Calculated properties

| Compound | Space group | Case | Method | Volume per atom [Å3/atom] | lab value |
|---|---|---|---|---|---|
| KMo2O4F5 | C2 | - | HSE06+D3 | 17.4 | - |
| YWN3 | Pnma, no. 62 | - | HSE06 | 14.8 | - |
| C-type Sc2O3 | - | no spin | r²SCAN+U | 11.9 | Sc2O3 (Ia-3): volume = 11.80 Å³/atom (diffraction) |
| Sc4TaC4Br | R-3m, no. 166 | - | r²SCAN | 13.9 | - |
| Ga2O3 | Ia-3, no. 206 | - | HSE06 | 9.9 | Ga2O3 (C2/m): volume = 10.44 Å³/atom (273 K, diffraction) |
| Mg26Ti6O31 | Pm-3m, no. 221 | no spin | r²SCAN | 9.5 | - |
| YMg4Te6 | P-3m1 | - | r²SCAN | 34.5 | - |
| NaCrF6 | P-1, no. 2 | - | r²SCAN+U+rVV10 | 12.8 | - |
| CaRh3Be2 | P6/mmm, no. 191 | - | r²SCAN | 14.2 | - |
| Mo4O11 | R-3m, no. 166 | - | r²SCAN+rVV10 | 14.8 | Mo4O11 (Pna21): volume = 15.03 Å³/atom (diffraction) |
| RbNaSr2Ru6As6 | P4mm, no. 99 | - | r²SCAN+rVV10 | 20.9 | - |
| CaAlSiN3 | Cc, no. 9 | - | r²SCAN | 11.7 | - |
| AgMoO2(AsO4) | Pna21, no. 33 | - | r²SCAN+rVV10 | 13.0 | - |
| BaLaCu4 | P6/mmm, no. 191 | - | r²SCAN | 22.6 | - |
| TcAs23Te24Se23Br | P1 | - | r²SCAN+rVV10 | 28.8 | - |
| Y2Ta2WGe4 | P21/c, no. 14 | - | r²SCAN | 18.2 | - |
| MnAuTe4 | P2/m, no. 10 | - | PBEsol | 25.5 | - |
| Cs2H | P42/mnm, no. 136 | - | r²SCAN | 50.8 | - |
| Co5Ge | P-3m1, no. 164 | - | r²SCAN | 11.3 | - |
| V4W5Mo3O34 | P1, no. 1 | - | r²SCAN+rVV10 | 12.6 | - |
| CsSbTe2 | R3m, no. 160 | - | r²SCAN+rVV10 | 38.9 | - |
| CaMgSnS4 | P4122, no. 91 | - | r²SCAN+rVV10 | 23.2 | - |
| Sc4GeSe2 | Cmcm, no. 63 | - | r²SCAN | 21.2 | - |
| Ca2Bi2O7 | P3121, no. 152 | - | r²SCAN | 14.1 | - |
| NaTaTe2 | P31m, no. 157 | - | r²SCAN+rVV10 | 25.9 | - |
| Ga4Se3S | P3m1 | - | HSE06 | 26.8 | - |
| Hf3ZrO8 | C2/c | - | r²SCAN | 14.1 | - |
| Ba3GeNb32O56 | Pm, no. 6 | - | r²SCAN | 12.5 | - |
| NiSi | Cmcm, no. 63 | - | r²SCAN | 12.2 | NiSi (Pnma): volume = 12.09 Å³/atom (diffraction) |
| CsNO3 | R3m, no. 160 | - | r²SCAN+rVV10 | 17.8 | CsNO3 (P31): volume = 18.00 Å³/atom (diffraction) |
| Cs4Li3MgSbTe3 | P4/nmm, no. 129 | - | HSE06+D3 | 32.4 | - |
| MgInAlTe4 | I-4, no. 82 | - | r²SCAN+rVV10 | 33.5 | - |